Calculated properties

At the r2SCAN+rVV10 with HSE06 band edges level, a S vacancy defect in W2Se3S (space group P-6m2) (under the most favorable growth conditions for the defect) shows a formation energy with Fermi level in mid gap of 2.39 eV.

At the r2SCAN+rVV10 level, the (010) surface plane of CuSiF6·4H2O (space group P21/c) (top layer H, then H and O) shows a moment within spheres of topmost atoms (Cu) of 0.75 μB.

At the HSE06 level, the (11-1) surface plane of Ba3Se4I2 (space group C2/c) (top layer I, then Se, from the bulk band edges) shows an ionization energy of 5.10 eV.

At the r2SCAN+rVV10 with HSE06 band edges level, a F vacancy defect in Sn2CaF6 (space group P-1) (2i site at (0.14, 0.92, 0.4)) shows a transition level above valence band (+1/0) of 2.99 eV, a transition level below conduction band (+1/0) of 1.31 eV, a transition level above valence band (0/-1) of 3.34 eV and a transition level below conduction band (0/-1) of 0.96 eV.

At the RPA+ on r2SCAN's orbitals level, W migration by the interstitial mechanism in GaAs (zinc-blende, charge 0) (remark: At the highest saddle the closed shell isn't the lowest electronic state; If the spin changes on the way, to 2 unpaired electrons, the barrier in r2SCAN in the smaller cell could be as low as 1.54 eV; r2SCAN's gap at that k-point is only 0.18 eV in one structure, and the RPA is unsure at small gaps) shows a migration barrier (in all three dimensions) of 1.97 eV.

At the HSE06 level, K replacing C in 4H-carborundum (Wyckoff position 2b at (1/3, 2/3, 0.44)) (remark: further charges may be stable) shows an emission width at 300 K (electron capture at charge +2) of 0.33 eV.

According to r2SCAN+rVV10, the (101) surface of Ba7SnBi2O2 (space group I4/mmm) (ending in Ba over Bi) has a work function of 2.49 eV.

According to r2SCAN, the (111) surface plane of beta-PtZr (top layer Pt, then Zr and, on the other side, top layer Zr, then Pt) has a mean surface energy of 1.46 J/m² and a mean tensile surface stress averaged over directions of 3.0 N/m.

According to r2SCAN, the (001) surface of MnFe4SiB2 (space group I4/mcm) (ending in Si over 2 Fe and, on the other side, ending in 2 Fe over MnB2) has a mean surface energy of 2.53 J/m² and a mean tensile surface stress averaged over directions of 2.3 N/m.

According to HSE06, As on Y's site in zircon-type YAsO4 (space group I41/amd) (remark: further charges may be stable) has a transition level above valence band (+2/0) of 0.81 eV and a transition level below conduction band (+2/0) of 5.30 eV.

At the r2SCAN level, the (10-11) surface plane of VPrGe3 (space group P63/mmc) (top layer a half-occupied layer of Ge, then V and, on the other side, top layer a half-occupied layer of Ge, then Ge) shows a mean surface energy of 1.32 J/m² and a mean tensile surface stress averaged over directions of 1.6 N/m.

At the r2SCAN with HSE06 band edges level, a Se-on-Zn antisite in Zn3CdSe4 (space group P-43m) (remark: further charges may be stable) shows a unpaired electrons (charge +2) of 0.00, a unpaired electrons (charge +1) of 1, a unpaired electrons (charge 0) of 0.00 and a unpaired electrons (charge -2) of 0.00.

According to r2SCAN, the (101) surface plane of LiGe (space group I41/a) (top layer a half-occupied layer of Li, then Ge and 2 Li) has a work function of 3.74 eV.

At the r2SCAN level, MoZrN2 (space group Pnma) shows a volume of 11.0 Å³/atom.

According to r2SCAN, the (10-12) surface plane of lead chloride phosphate (space group P63/m) (top layer O (out of Pb2O), then a half-occupied layer of Pb2O2, O, a half-occupied layer of Pb2P2O2, a half-occupied layer of Pb2O2, 2 Pb (out of Pb2O) and O) has an outer atoms move out from slab middle (O) of -0.13 Å.

At the HSE06 level, the (010) surface plane of ZnSr2F6 (space group Cmce) (top layer F, then Sr, from the bulk band edges) shows an electron affinity of 1.06 eV.

At the r2SCAN level, the (110) surface plane of SnMg2SiP4 (space group I-4) (top layer P, then MgSn and, on the other side, top layer MgSiP2, then P) shows a mean surface energy of 0.84 J/m², an empty surface states below conduction bottom of 0.59 eV and a mean tensile surface stress averaged over directions of 0.6 N/m.

At the r2SCAN+rVV10 with HSE06 band edges level, O replacing Sb in Ca6Sb2AsP (space group P21/c) shows a zero phonon line (hole capture at charge 0) of 1.14 eV, a relaxation energy (hole capture at charge 0) of 0.47 eV, a mean phonon energy (hole capture at charge 0) of 26 meV, a lower bound on the Huang Rhys factor (hole capture at charge 0) of 17.9, a classical barrier to nonradiative capture (hole capture at charge 0) of 0.23 eV and an emission peak if radiative (hole capture at charge 0) of 0.67 eV.

At the r2SCAN+U level, the (31-1) surface plane of dicobalt chloride trihydroxide (space group C2/m) (top layer OHCl, then 2 Co, from the bulk band edges) shows an electron affinity of 3.64 eV.

According to r2SCAN, the (11-212) surface plane of Cr2ZnSrO8 (space group R-3) (top layer 2 O (out of Cr2ZnSrO8), then SrZnCr2O6 (out of Cr2ZnSrO8) and Cr2ZnSrO8, from the bulk band edges) has an ionization energy of 8.18 eV.

According to r2SCAN with HSE06 band edges, an O vacancy defect in lithium metagermanate (space group Cmc21) (8b site (0.15, 0.18, 0.4), under growth conditions most favorable to the defect) (remark: further charges may be stable) has a formation energy with Fermi level at valence band top (charge +2) of -3.59 eV, a formation energy with Fermi level at valence band top (charge +1) of -1.48 eV and a formation energy with Fermi level at valence band top (charge 0) of 0.62 eV.

At the RPA+ on r2SCAN's orbitals level, Ni_i diffusion in rhombohedral lanthanum aluminium oxide (doubly positive) (remark: At the highest saddle the closed shell isn't the lowest electronic state; If the spin changes on the way, to 2 unpaired electrons, the barrier in r2SCAN could be as low as 2.36 eV; If the spin changes on the way, to 2 unpaired electrons, the barrier in HSE06 could be as low as 2.08 eV; r2SCAN's gap at that k-point is only 0.18 eV in one structure, and the RPA is unsure at small gaps; this method missed its lab check) shows a migration barrier (along [1 2 -1]) of 3.20 eV.

At the r2SCAN level, an isolated Cu solute atom in ε-Sn2Au (remark: it replaces Au) shows a heat of solution at saturation of 0.44 eV and a change of volume of -7.5 Å³ per solute atom.

According to r2SCAN, the (100) surface plane of Mo6W3NbTa2 (space group Immm) (top layer Mo6W3NbTa2, then Mo6W3NbTa2) has a work function of 4.60 eV.

According to r2SCAN, Sc4GeTe3 (space group Cmmm) has a states at Fermi level with spin-orbit coupling of 0.49 per eV per atom.

According to r2SCAN+rVV10 with HSE06 band edges, Sb vacancy in orthorhombic BiSbSe3 (space group Pnma) (in the growth that favours it most) (remark: further charges may be stable) has a formation energy with Fermi level at valence band top (charge +1) of 0.50 eV, a formation energy with Fermi level at valence band top (charge -1) of 1.91 eV and a formation energy with Fermi level at valence band top (charge -3) of 3.14 eV.

At the r2SCAN on a learned potential's paths level, W vacancy diffusion in beta-wolfram (path: the easiest) shows a migration barrier of 2.37 eV.

According to HSE06, Se vacancy in YSiSe3 (space group P21/c) (site 4e at 0.28 0.69 0.93) (remark: further charges may be stable) has a transition level above valence band (+2/0) of 0.78 eV, a transition level below conduction band (+2/0) of 1.94 eV, a transition level above valence band (0/-2) of 2.25 eV, a transition level below conduction band (0/-2) of 0.47 eV, a transition level above valence band (-2/-4) of 2.50 eV and a transition level below conduction band (-2/-4) of 0.22 eV.

At the r2SCAN level, the (0001) surface plane of Ir2SrP2 (space group P3221) (top layer P, then SrIr, from the bulk band edges) shows an electron affinity of 3.29 eV.

According to r2SCAN, a neutral B vacancy defect in MoThB4 (space group Cmmm) (Wyckoff site 4h, x = 0.13, y = 0, z = 0.5, boron-rich growth) has a formation energy of 2.60 eV.

At the r2SCAN level, orthorhombic YF3 (space group Pnma) shows a volume of 12.0 Å³/atom. In the lab, YF3 (Pnma) shows a volume of 11.96 Å³/atom (diffraction).

At the HSE06 level, the (01-1) surface plane of Gd3La5O12 (space group P1) (top layer O, then La2GdO3, from the bulk band edges) shows an ionization energy of 5.36 eV.